With GAM, we obtain for Hg5Se4Te in R3m (on the lattice of Cd5Se4Te) a theoretical E_gap of 0.00 eV.
Calculations on HgCdCu₄Br₈ in Amm2 with r2SCAN yield a reflectivity at 589 nm of 12.49 %, a refractive index at 589 nm of 1.958, a 589 nm extinction coefficient of 0.448, a refractive index at 193 nm of 1.964 and a 193 nm extinction coefficient of 0.572.
Calculations on VBaI₄ in P2/m (spins up-up-down) with HSE06+D3(BJ) yield a largest local magnetic moment (spin contribution) of 2.689 Bohr magnetons and an energy with respect to the calculation started from parallel spins of -0.333 meV per V atom.
Calculations on Ni₄PdCo₂Pt in P4̄m2 with EAM (force field) yield an isotropic shear modulus μ (Hill approximation) of 60.74 GPa, an aggregate Young's modulus Y (VRH) of 164.3 GPa, an elastic stiffness coefficient c11 of 226.9 GPa, an elastic stiffness coefficient c12 of 166.1 GPa, an elastic stiffness coefficient c13 of 163.4 GPa and an elastic stiffness coefficient c33 of 233.7 GPa.
Calculations on SnCuNa₂Cl₆ in R3 (at 0.5 GPa) with r2SCAN yield a density of states N(E) averaged over approximately EF ± 0.2 eV of 0.205 states/eV per atom.
Calculations on BeHg2Te3 in Cmc21 with TASK yield an electron band mass of 0.09 mₑ.
With PBEsol, we obtain for Fe₂Lu₂O₃Se₂ in I4/mmm a density of states N(E) averaged over approximately EF ± 0.2 eV of 0.523 states/eV per atom, a spin polarization ratio near the Fermi energy of -47.05 % and a largest local magnetic moment (spin contribution) of 2.587 Bohr magnetons.
With r2SCAN+rVV10, we obtain for C₂H₆Se₂ in P2₁2₁2₁ (remark: doubtful) an electron band mass of 1.24 mₑ.
Calculations on Bi₃ScSb₂Te₉ in P3m1 (-0.5% uniaxial strain along [11-20]) with r2SCAN+D3(BJ) yield an atomic volume of 33.3 Å^3/atom.
Calculations on Hf8Co3Cu in C222 with PBEsol yield a density of states N(E) averaged over approximately EF ± 0.4 eV of 1.147 states/eV per atom.
Calculations on La2YNi9 in R-3m (+1.12% shear strain between [0001] and [1-100]) with r2SCAN yield a density of states N(E) averaged over approximately EF ± 0.4 eV of 0.927 states/eV per atom, a total energy per atom referenced to zero strain of 0.254 meV per atom and a σ_shear of 0.493 GPa.
Calculations on C6H3F3 in C2/c with HSE06+D3 yield an atomic volume of 11.1 Å^3/atom. In the lab, it shows a volume of 11.65 Å³/atom (233 K, diffraction).
With HISS, we obtain for C₁₂H₈AgN₅O₃ in C2 an electron band mass of 2.19 mₑ.
With PBEsol, we obtain for TaWS5 in C2/c (at 1.5 GPa) an atomic volume of 20.7 Å^3/atom.
Calculations on K₂TeCl₄I₂ in I4/mmm with r2SCAN yield an electron band mass of 0.47 mₑ.
Calculations on Ga5P2AsSb2 in I-4m2 (on the lattice of In5P2AsSb2) with r2SCAN yield an elastic stiffness coefficient c44 of 30.01 GPa, a VRH Poisson's ratio of 0.007, a polycrystalline P-wave velocity of 3.798 km s⁻¹, a transverse sound velocity vt of the polycrystalline aggregate of 2.676 km s⁻¹ and a θD from elastic constants of 278.6 K.
Calculations on KLiSe in P4/nmm with r2SCAN (remark: doubtful) yield an orientationally averaged effective hole mass (harmonic average) of 1.052 mₑ.
Calculations on Ni₂FeHf₃ in P4/mmm with PBEsol yield a calculated density of 12.91 g/cm^3, a nearest-neighbor distance averaged over all atoms of 2.690 Å, a lattice parameter a of 3.095 Å, a unit-cell parameter c of 9.519 Å and a mean bond length between the Ni site and its 8 nearest neighbours of 2.712 Å.
Calculations on lithium gallium selenide in P4̄m2 with LDA yield a theoretical smallest direct gap of 1.138 eV. When LiGaSe2 (Pna21) is measured, the band gap is 3.13 eV (295 K, optical transmittance).
With rev-vdW-DF2, we obtain for PSF3 in Pmn21 (at 4 GPa) an electron band mass of 0.63 mₑ.
With SevenNet-0 (machine-learned potential), we obtain for Rh₂CoSe₄ in C2/m (+3.6% shear strain between [001] and [010]) a total energy per atom referenced to zero strain of 1.953 meV per atom and a σ_shear of 0.969 GPa.
With LDA, we obtain for Heusler SnMnCu₂ (spins tetrahedral) (remark: doubtful) a relative total energy (ferromagnetic start = 0) of 37.27 meV per Mn atom.
Calculations on Ge₃Cl₂Br₄ in P3̄m1 (+3.6% biaxial strain in the (0001) plane, other dimensions held) with GLLB-SC (remark: doubtful: the result may have an error that comes from the set-up or the analysis) yield an electron band mass of 0.58 mₑ.
Calculations on Mn₂La₃O₇ in I4/mmm with r2SCAN yield an atomic volume of 13.2 Å^3/atom.
With r2SCAN, we obtain for YScAsSb in R3m a bulk modulus K of 75 GPa.
Calculations on NbTaAs₂P₂ in Pm with HISS yield an atomic volume of 16.6 Å^3/atom.
With r2SCAN, we obtain for Ni₄InCo in Pm an atomic volume of 12.2 Å^3/atom.
Calculations on 6R-tantalum diselenide (+1% biaxial strain in the (0001) plane, other dimensions held) with r2SCAN+D3(BJ) yield a nearest-neighbor distance averaged over all atoms of 2.598 Å, a distance from selenium to the closest atom in its first coordination shell of 2.593 Å and a longest Se bond length in the first coordination shell of 2.604 Å.
With LDA, we obtain for GaInPd₄Nb₂ in Pmmm (+4.5% shear strain between [001] and [100]) a density of states N(E) averaged over approximately EF ± 0.2 eV of 0.660 states/eV per atom.
Calculations on Pb₄FeS₂Te₃ in I4mm with r2SCAN yield a density of states N(E) averaged over approximately EF ± 0.2 eV of 0.578 states/eV per atom, a spin polarization ratio near the Fermi energy of -95.96 % and a largest local magnetic moment (spin contribution) of 3.469 Bohr magnetons.
With HSE06, we obtain for Hf₃Si in I4̄ a density of states N(E) averaged over approximately EF ± 0.4 eV of 0.629 states/eV per atom.
With r2SCAN, we obtain for BiZrSr₂O₆ in P2₁/c (+0.75% uniaxial strain along [010]) an atomic volume of 14.8 Å^3/atom.